DFT results

Calculations on orthorhombic TiNbO4(010) surface [Pnc2, No. 30] (9.3 Å film) with PBEsol yield a conduction band minimum below the vacuum level of 4.6 eV.
Calculations on a two-dimensional (2D) nanosheet of rhombohedral WSSe [R3m, No. 160] (2 layers) with PBE+D3(BJ) (remark: doubtful) yield a conduction band minimum below the vacuum level of 4.5 eV.
With RPBE, we obtain for rhombohedral InAlAsBi(11-20) surface [R3m, No. 160] (20.1 Å film) a conduction band minimum below the vacuum level of 4.0 eV.
With PBEsol, we obtain for monoclinic GeSiO4(010) surface [P21/c, No. 14] (4.3 Å film) a conduction band minimum below the vacuum level of 5.5 eV.
Calculations on monoclinic Ge4Si(100) surface [C2/m, No. 12] (17.4 Å film, hydrogen-capped) with optB88-vdW yield a conduction band minimum below the vacuum level of 3.6 eV.
With PBEsol, we obtain for monoclinic Al6As3SbP2(010) surface [Cm, No. 8] (18.1 Å film) a conduction band minimum below the vacuum level of 4.5 eV.
With PBE, we obtain for the (001) surface of rutile SnO2 [P42/mnm] (6.5 Å film) a conduction band minimum below the vacuum level of 6.2 eV. Experimentally, SnO2 (P42/mnm) has an electron affinity of 4.5 eV.
With vdW-DF-C09, we obtain for trigonal MgZn3O4(11-20) surface [P3m1, No. 156] (6.5 Å film) a conduction band minimum below the vacuum level of 4.0 eV.
Calculations on a two-dimensional (2D) nanosheet of ScBiSb2Te6 with r²SCAN (remark: doubtful) yield a conduction band minimum below the vacuum level of 4.6 eV.
Calculations on orthorhombic HfSiO4(010) surface [Cmmm, No. 65] (6.5 Å film) with PBEsol yield a conduction band minimum below the vacuum level of 5.3 eV.
Calculations on monoclinic SnGeSi(110) surface [C2/m, No. 12] (7.9 Å film, hydrogen-capped) with HSE06 yield a conduction band minimum below the vacuum level of 3.1 eV.
Calculations on the (10-10) surface of Ga3ScAl2N6 [P31m] (4.8 Å film) with PBE yield a conduction band minimum below the vacuum level of 3.9 eV.
Calculations on a sheet of InGaSe2 [P-3m1] (4 layers) with PBEsol+D3(BJ) yield a conduction band minimum below the vacuum level of 4.8 eV.
Calculations on rhombohedral MgZnO2(11-20) surface [R-3m, No. 166] (4.5 Å film) with PBEsol yield a conduction band minimum below the vacuum level of 4.0 eV.
Calculations on rhombohedral Ag3AuS2(0001) surface [R32, No. 155] (5.5 Å film) with LDA yield a conduction band minimum below the vacuum level of 5.1 eV.
Calculations on a (100) film of HfO2 (about 7 Å thick) with PBEsol yield a conduction band minimum below the vacuum level of 2.1 eV.
With r²SCAN, we obtain for the (11-20) surface of Si2GeSn [P3m1] (8.2 Å film, hydrogen-capped) a conduction band minimum below the vacuum level of 3.2 eV.
With PBEsol, we obtain for orthorhombic Ga3P2As(100) surface [Imm2, No. 44] (3.9 Å film) a conduction band minimum below the vacuum level of 3.8 eV.
Calculations on 3C-SiC(110) surface (9.2 Å film, hydrogen-capped) with PBE yield a conduction band minimum below the vacuum level of 3.1 eV.
Calculations on orthorhombic GeSi5(100) surface [Imm2, No. 44] (7.8 Å film, hydrogen-capped) with HSE06@PBE yield a conduction band minimum below the vacuum level of 3.2 eV.
Calculations on NaCl-type SrS(001) surface (14.8 Å film) with PBEsol yield a conduction band minimum below the vacuum level of 2.3 eV.
Calculations on a (101) film of ZnGa2S4 (about 9 Å thick (on the ordered crystal's own axes), with O for the outermost S) with LDA yield a conduction band minimum below the vacuum level of 4.5 eV.
With PBE+D3(BJ), we obtain for a sheet of Sn2S3Se [Pm] (3 layers) (remark: doubtful) a conduction band minimum below the vacuum level of 5.3 eV.
Calculations on a sheet of 2H-WS2 [P63/mmc] (1 layer) with r²SCAN yield a conduction band minimum below the vacuum level of 3.9 eV. When WS2 (R3m) is measured, the electron affinity is 3.62 eV (film, 1 layer, inverse photoemission with UPS).